{"compound": "hexagonal lanthanum oxysulfide", "method": "r2SCAN", "enthalpy of formation [eV atom⁻¹]": -3.47, "experimental value": "formation enthalpy = -1724 kJ/mol (powder, average of compiled experimental values)"}
{"compound": "chalcopyrite copper indium telluride", "method": "revPBE+D3", "enthalpy of formation [eV atom⁻¹]": -0.11, "experimental value": "formation enthalpy = -107.1 kJ/mol"}
{"compound": "chromium(III) fluoride", "space_group": "No. 167", "method": "PBE0", "enthalpy of formation [eV atom⁻¹]": -3.06, "experimental value": "formation enthalpy = -1110 kJ/mol (298 K)"}
{"compound": "rhombohedral titanium trifluoride", "method": "r2SCAN+D4", "enthalpy of formation [eV atom⁻¹]": -3.67, "experimental value": "formation enthalpy = -1435.5 kJ/mol (298.15 K)"}
{"compound": "S4TaTl3", "space_group": "No. 217", "method": "PBE0", "enthalpy of formation [eV atom⁻¹]": -0.78}
{"compound": "Rb3Sb2Br9", "space_group": "P-3m1", "method": "HSEsol", "enthalpy of formation [eV atom⁻¹]": -1.22}
{"compound": "BaCuFSe", "space_group": "No. 129", "method": "LAK", "enthalpy of formation [eV atom⁻¹]": -2.27}
{"compound": "Bi2CdS4", "space_group": "No. 12", "method": "B3LYP", "enthalpy of formation [eV atom⁻¹]": -0.45}
{"compound": "In2Li2Se6Si", "space_group": "No. 9", "method": "PBEsol", "enthalpy of formation [eV atom⁻¹]": -0.73}
{"compound": "CsLu7Se11", "space_group": "No. 64", "method": "optB86b-vdW", "enthalpy of formation [eV atom⁻¹]": -1.83}
{"compound": "cubic barium stannate", "method": "PBEsol", "enthalpy of formation [eV atom⁻¹]": -2.31}
{"compound": "rubidium iron molybdate", "space_group": "No. 164", "method": "BLYP", "enthalpy of formation [eV atom⁻¹]": -2.07}
{"compound": "AlOCl", "space_group": "Pmmn", "method": "vdW-DF3-opt2", "enthalpy of formation [eV atom⁻¹]": -2.58, "experimental value": "formation enthalpy = -794.8 kJ/mol (powder, 298 K, solution calorimetry)"}
{"compound": "α-zirconium tungstate", "method": "PBE", "enthalpy of formation [eV atom⁻¹]": -2.51}
{"compound": "Sc5Ge3", "space_group": "P63/mcm", "method": "LAK", "enthalpy of formation [eV atom⁻¹]": -0.80}
{"compound": "half-Heusler titanium cobalt antimonide", "space_group": "No. 216", "method": "LDA", "enthalpy of formation [eV atom⁻¹]": -0.76}
{"compound": "AgBr6Cs2Tl", "space_group": "No. 225", "method": "HSE06+D3", "enthalpy of formation [eV atom⁻¹]": -1.17}
{"compound": "Cs2MgGe3Se8", "space_group": "P212121", "method": "r2SCAN+D3", "enthalpy of formation [eV atom⁻¹]": -0.85}
{"compound": "silver orthoperiodate", "space_group": "No. 167", "method": "BEEF-vdW", "enthalpy of formation [eV atom⁻¹]": -0.19}
{"compound": "CsCl-type HfRh", "method": "PBE", "enthalpy of formation [eV atom⁻¹]": -0.83, "experimental value": "formation enthalpy = -191.6 kJ/mol (experimental value quoted from Topor and Kleppa)"}
{"compound": "tetragonal tungsten disilicide", "method": "rev-vdW-DF2", "enthalpy of formation [eV atom⁻¹]": -0.31, "experimental value": "formation enthalpy = -92.9 kJ/mol (tetragonal)"}
{"compound": "C15 Co2Zr", "space_group": "No. 227", "method": "PET-OMATPES (a learned potential that was trained on r2SCAN), at its own relaxed structure and not DFT's", "enthalpy of formation [eV atom⁻¹]": -0.23, "experimental value": "formation enthalpy = -107 kJ/mol (298 K, direct synthesis calorimetry)"}
{"compound": "ZrSi2", "space_group": "Cmcm", "method": "OFR2", "enthalpy of formation [eV atom⁻¹]": -0.65, "experimental value": "formation enthalpy = -159.4 kJ/mol (orthorhombic, 298 K)"}
{"compound": "γ-silver tungstate", "space_group": "No. 227", "method": "r2SCAN, corrected for spin-orbit coupling", "enthalpy of formation [eV atom⁻¹]": -1.38, "experimental value": "Ag2WO4 (phase not stated): formation enthalpy = -221.2 kcal/mol, or -1.37 eV/atom (298 K)"}